1. ordered HfS₀.₅Se₁.₅ (space group P3m1), Se_{S} (q = 0) center, cell size N_atoms = 24: revTPSS calculated widest gap near the Fermi level 0.424 eV, calculated gap between filled and empty levels 0.424 eV; vs lab value: undoped HfS0.5Se1.5 (alloy, P-3m1): band gap = 1.35 eV (300 K, optical absorption edge)
2. Pt₂Si₂Zn(110) (space group C2/m), 16.5 Å slab: HSE06 density of states within about 0.2 eV of the Fermi level 0.177 states/eV per atom
3. NbO₄V (space group Pmma): LDA density of states within about 0.4 eV of the Fermi level 0.359 states/eV per atom, spin polarisation near the Fermi level 61.64 %, largest spin moment on one atom 1.519 μB
4. Ag₂In₃Sn₂(110) (space group C2/m), 8.4 Å slab: r2SCAN (remark: doubtful: the cells may differ in a second way, such as a distortion that only some of them made, so their differences needn't come from the stated change) surface energy 0.35 J/m²
5. Al₃GaIn₃P₇ (space group Imm2), In_{Al} (q = 0) center (site 1 of 3), 28-atom cell, μ_i = μ_i(pure element): rev-vdW-DF2 (remark: doubtful: it includes the strain energy of another functional's geometry) formation energy 1.06 eV
6. CsCl2 (space group I4/mmm), (110) surface, 10.0 Å film: HSE06 surface energy 0.08 J/m²
7. SrIr2In2 (space group I4/mmm): LDA density of states within about 0.2 eV of the Fermi level 0.454 states/eV per atom
8. As₂GaIn₂Sb (space group Pmm2), Si_{Ga} center (next to 4 As), substitution level 1/4: mBEEF calculated gap between filled and empty levels 0.000 eV
9. Br₃K₂Rb (space group P1): HSE06 elastic Debye temperature 149.3 K
10. Ba4ScPb3O12 (space group Im-3m), In substituting for Pb, 1 in 6: r2SCAN substitution energy -0.40 eV
11. AlPtSc(001) (space group Pnma), 15.0 Å slab: r2SCAN mean distance to the nearest neighbour 2.569 Å, distance between the film's outermost nuclei 13.71 Å, shortest distance between two atoms 2.484 Å
12. AgCu₃In(001) (space group P1̄), 12.1 Å slab: LDA density of states within about 0.2 eV of the Fermi level 0.373 states/eV per atom